We ran AM05 on a Ti-on-Y substitution in trigonal lanthanum yttrium oxide (P3m1) (25% Ti-doped, under -1.2% (0001) epitaxial strain) and found that its computed largest energy gap near the Fermi level is 2.897 eV and its computed electronic gap between occupied and empty levels is 0.120 eV.
When trigonal ordered MoSe1.5Te0.5 (P3m1) is calculated with HSE06@PBE, the computed largest energy gap near the Fermi level is 1.041 eV and the computed electronic gap between occupied and empty levels is 1.041 eV. In experiments on MoSe1.5Te0.5 (alloy, P63/mmc), the optical gap is 1.42 eV (1 layer, photoluminescence peak).
When tetragonal ordered Mg0.2Zn0.8O (I-4) is calculated with DFT (r2SCAN), the computed largest energy gap near the Fermi level is 1.681 eV and the computed electronic gap between occupied and empty levels is 1.681 eV. In experiments on Mg0.2Zn0.8O (wurtzite, P63mc), the band gap is 3.58 eV (film, 300 K, UV-Vis transmittance and reflectance).
We ran DFT-PBE on GeSiO4 (C2221) and found that its computed largest energy gap near the Fermi level is 4.336 eV and its computed electronic gap between occupied and empty levels is 4.336 eV.
When SnGeO4 (P21/c) is calculated with SCAN, the computed largest energy gap near the Fermi level is 1.248 eV and the computed electronic gap between occupied and empty levels is 1.248 eV.
We ran PBE+D3(BJ) on a neutral missing H atom in CsCl-type cesium hydride (Pm-3m) (cell size N_atoms = 32) and found that its computed largest energy gap near the Fermi level is 1.792 eV and its computed electronic gap between occupied and empty levels is 0.393 eV. In the lab, CsH (Fm-3m) shows a band gap of 4.4 eV (at zero pressure).
When a neutral missing O atom in t-hafnium oxide (24-atom supercell at +2.25% (001) epitaxial strain) is calculated with DFT (LDA), the computed largest energy gap near the Fermi level is 2.659 eV and the computed electronic gap between occupied and empty levels is 1.144 eV. Experiment gives undoped HfO2 (monoclinic, P21/c) a band gap of 5.54 eV (single crystal, optical measurement quoted from earlier work).
When a neutral missing N atom (next to 3 In and 3 Sc) in trigonal ScInAlN3 (P3m1) (cell size N_atoms = 24) is calculated with HSEsol, the computed largest energy gap near the Fermi level is 1.666 eV, the computed electronic gap between occupied and empty levels is 0.211 eV, the total magnetic moment per cell is 1 Bohr magnetons and the maximum local spin moment is 0.118 Bohr magnetons.
We ran MS2 on a Te-on-Se substitution in rhombohedral ordered PbS0.75Se0.25 (R-3m) (substituted fraction x = 1/4) and found that its computed largest energy gap near the Fermi level is 0.301 eV and its computed electronic gap between occupied and empty levels is 0.301 eV.
We ran hybrid DFT (HSE06) on rhombohedral manganese sulfide (R-3m) and found that its computed largest energy gap near the Fermi level is 2.604 eV, its computed electronic gap between occupied and empty levels is 2.604 eV and its maximum local spin moment is 4.381 Bohr magnetons. In the lab, MnS (α, Fm-3m) shows an ordered moment of 5 μB (for Mn, 4.2 K).
When rhombohedral LiSbSe2 (R-3m) is calculated with PBE0@PBE, the computed largest energy gap near the Fermi level is 1.583 eV and the computed electronic gap between occupied and empty levels is 1.583 eV.
We ran PBE0 on the neutral Li interstitial in wurtzite zinc sulfide (cell size N_atoms = 36) (remark: doubtful: the cell, or its vacuum, may be too small for this result) and found that its computed largest energy gap near the Fermi level is 2.945 eV and its computed electronic gap between occupied and empty levels is 0.000 eV. Experiment gives undoped ZnS (2H, P63mc) a band gap of 3.91 eV (2 K, gap at Gamma).
We ran hybrid DFT (HSE06) on a Zn-on-B substitution in calcite-type gallium borate (R-3c) (substituted fraction x = 1/8) and found that its computed largest energy gap near the Fermi level is 4.438 eV, its computed electronic gap between occupied and empty levels is 0.000 eV, its total magnetic moment per cell is 1 Bohr magnetons and its maximum local spin moment is 0.214 Bohr magnetons.
We ran HSE03 on a N-on-O substitution (next to 3 Mg and 1 Zn) in trigonal MgZn2O3 (P3m1) (8.33% N substitution) and found that its computed largest energy gap near the Fermi level is 1.730 eV, its computed electronic gap between occupied and empty levels is 0.000 eV, its total magnetic moment per cell is 1 Bohr magnetons and its maximum local spin moment is 0.566 Bohr magnetons. When MgZn2O3 (alloy, P63mc) is measured, the band gap is 3.99 eV (film, optical transmission).
When a neutral missing Hf atom (site 2 of 2) in tetragonal ordered Hf0.75Zr0.25O2 (P-4m2) (cell size N_atoms = 48) is calculated with DFT-PBEsol, the computed largest energy gap near the Fermi level is 3.549 eV and the computed electronic gap between occupied and empty levels is 0.143 eV.
When Mg2SSe (P3m1) is calculated with HSEsol, the computed largest energy gap near the Fermi level is 3.680 eV and the computed electronic gap between occupied and empty levels is 3.680 eV.